First-principles data

With r2SCAN, we obtain for Ga3AlN3Sb (Cm) a minimum distance from Sb to its nearest neighbors of 2.453 Å and a first-shell Sb bond distance (max.) of 2.486 Å. Calculations on AlCo3Ge2 (P6/mmm, no. 191) (using the SnCo3Ge2 cell parameters) with r2SCAN yield a density of states within about 0.2 eV of the Fermi energy of 0.681 states/eV per atom, a spin polarization ratio near the Fermi energy of -50.50 % and a largest local spin magnetic moment μ_spin of 0.170 μB. With rMS-RPBEl, we obtain for Zr2Ir3Cd2 (R-3m, no. 166) (-2.4% [1-100] uniaxial strain) a density of states within about 0.2 eV of the Fermi energy of 0.505 states/eV per atom. Calculations on Ga5P3As2 (Cm, no. 8) (pressure: 3 GPa) with HSE06 yield a computed band gap of 2.04 eV. In the lab, GaAs0.4P0.6 (alloy, F-43m) at ambient pressure shows a band gap of 2.1 eV (300 K). With r2SCAN+D3(BJ), we obtain for PdO2 (R-3m, no. 166) (remark: without LO-TO splitting) an ω_max(Γ) of 597 cm^-1. With r2SCAN, we obtain for CsCdSb (P6_3/mmc, no. 194) an electron effective mass of 0.04 mₑ. Calculations on SrGaScS4 (P4/nbm) with r2SCAN+D3(BJ)-ATM+SOC yield a volume of 24.4 Å³/atom. With MACE-MPA-0 (machine-learned potential), we obtain for Sr3Sc2Au2O5Se2 (I4/mmm, no. 139) a volume of 17.2 Å³/atom.